Computed values

| Formula | Space group | System | Theory | Average volume per atom [Å3/atom] | lab value |
|---|---|---|---|---|---|
| AlLiSi3O8 | P-1, no. 2 | - | r2SCAN | 11.7 | - |
| antimony phosphate | P21/m, no. 11 | - | HSE06+D3 | 13.4 | - |
| Fe17O18 | P-1, no. 2 | - | r2SCAN+U | 10.3 | - |
| HfCuF6 | C2/m, no. 12 | - | r2SCAN+U | 15.6 | - |
| Be4CdTe5 | I-4m2, no. 119 | - | r2SCAN+rVV10 | 24.6 | - |
| V4La11O26 | P-1, no. 2 | - | r2SCAN | 16.0 | - |
| Cu2AgF6 | C2/m, no. 12 | - | r2SCAN+U | 12.7 | - |
| InSiS3 | R-3, no. 148 | - | HSE06 | 24.6 | - |
| GaHo2Si | P21/m, no. 11 | - | r2SCAN | 22.2 | - |
| double perovskite TiMnLa2O6 | - | - | r2SCAN+U | 12.8 | - |
| Sb8S3 | R-3m, no. 166 | - | vdW-DF3-opt2 | 27.7 | - |
| CaZrMn4Si4 | P4/mmm | - | r2SCAN | 15.3 | - |
| Cu3Ti | Fm-3m, no. 225 | without spin polarization | r2SCAN | 12.6 | - |
| Ga3Fe13 | Pm-3m, no. 221 | - | r2SCAN | 12.0 | - |
| ZnBeSi2P4 | I-4, no. 82 | - | r2SCAN | 17.8 | - |
| InCdPS | R3m, no. 160 | - | r2SCAN | 25.6 | - |
| normal spinel zinc ferrite | - | - | r2SCAN+U | 10.8 | volume 10.74 Å³/atom (diffraction) |
| SnIrTe | P21/c | - | r2SCAN | 22.8 | - |
| Ca4N2ClF | R-3m | - | r2SCAN | 17.1 | - |
| Ga3Co3Ge | R-3m, no. 166 | - | OFR2 | 12.8 | - |
| CuLa3SiS7 | P63, no. 173 | - | HSE06 | 22.5 | - |
| SnKS3 | P-1, no. 2 | - | r2SCAN+rVV10 | 26.2 | - |
| Ga2MgLi6 | R-3m, no. 166 | - | r2SCAN | 16.4 | - |
| Sn3Li4O8 | R-3m, no. 166 | - | r2SCAN | 11.3 | - |
| Al3NiZr2 | R-3m, no. 166 | - | PBEsol | 16.3 | - |
| CrO5P | P4/n, no. 85 | - | r2SCAN+U+rVV10 | 10.9 | - |
| Ti4NbN4 | I4/m | - | r2SCAN | 10.7 | - |
| BeMgSe2 | I-42d, no. 122 | - | r2SCAN+rVV10 | 21.1 | - |
| SrBa3I8 | I4/mmm, no. 139 | - | r2SCAN | 46.9 | - |
| C40 VSi2 | P6422 | - | r2SCAN | 12.5 | volume 12.82 Å³/atom (diffraction) |
| Pt2MgSi2 | C2/m, no. 12 | - | r2SCAN | 16.5 | - |
| Fe3CaSi4O12 | C2, no. 5 | - | r2SCAN+U | 11.2 | - |